First-principles data

1. K₂ScInO₄ (P3̄m1, no. 164), 1:1 superlattice: PBEsol average volume per atom 14.0 Å^3/atom
2. TiRhCu₄ (F4̄3m, no. 216): PET-OMat-S (machine-learned potential) average volume per atom 12.9 Å^3/atom
3. PdPt₂NiGe₂ (P3m1, no. 156): r2SCAN average volume per atom 15.1 Å^3/atom
4. Sr₂SiGeO₆ (P4/mmm, no. 123), 1:1 superlattice: PBEsol average volume per atom 10.4 Å^3/atom
5. V₂CSn MAX phase (P6₃/mmc, no. 194): r2SCAN average volume per atom 13.5 Å^3/atom
6. Au₄CuIn (Cmmm, no. 65): PBEsol average volume per atom 16.8 Å^3/atom
7. TaSe2 (R-3m): LDA average volume per atom 20.9 Å^3/atom [observed: TaSe2 (P63/mmc): volume 21.75 Å³/atom (diffraction)]
8. CdSnN₂ (I4̄2d, no. 122): r2SCAN average volume per atom 15.7 Å^3/atom
9. LuScNi₂Al₄ (Amm2, no. 38), 1:1 superlattice: PBEsol average volume per atom 16.1 Å^3/atom
10. NbVTe4 (P-3m1), 1 + 1 superlattice: rev-vdW-DF2 average volume per atom 25.6 Å^3/atom
11. Cd₂HfAlPd₄ (P4/nmm, no. 129), 2:2 superlattice: PET-MAD-S 1.6 (machine-learned potential) average volume per atom 16.5 Å^3/atom
12. CaCdP (C2/m, no. 12): r2SCAN average volume per atom 24.2 Å^3/atom